Calculated properties

Na2BiSbO6 [R3]; an optimally tuned hybrid (PBE-based); tuned short-range Fock exchange fraction α 23.3 %; mean-square spread of the Wannier orbital chosen for optimal tuning 2.42 Å²
CsRbNa2(O2)2 [P-3m1]; DFT-HSE06; calculated bandgap energy 3.23 eV
Ba3CaPt [R3m]; DFT-r2SCAN; calculated bandgap energy 0.00 eV
ordered SrMg1.5Hg2.5 [P4/mbm]; DFT-r2SCAN; volume per atom 25.0 Å3/atom
Mg2Co5SiB2 [P4/mbm]; PBEsol, at 300 K with vibrations; atomic volume at 300 K with phonon contributions (PBEsol) 10.25 Å3/atom
Ca3Hg2 [P4/mbm]; r2SCAN, from the Fermi surface; directionally averaged Drude plasma energy 4.02 eV
LuSc(BO3)2 [P2/c]; DD-r2SCANH with spin-orbit coupling; calculated bandgap energy 7.90 eV
CsYBeTe3 [Cmcm]; DFT-r2SCAN; total magnetic moment per atom 0.00 μB/atom
GaSnO(BO3) [P1]; r2SCAN+rVV10; density ρ 4.49 g/cm³; formation energy ΔE_cp relative to the most competing phases 149 meV/atom; cohesive energy of the solid 5.45 eV per atom
NaInH4 [Cmcm]; r2SCAN+rVV10; calculated direct gap E_g^dir 4.91 eV
BiBeHBO4(OH) [Cc]; DFT-HSE06; calculated direct gap E_g^dir 5.40 eV
cubic barium zirconium oxide; HSE06+D3; calculated bandgap energy 4.78 eV; vs measured: band gap = 5.0 eV (perovskite, powder, optical spectroscopy)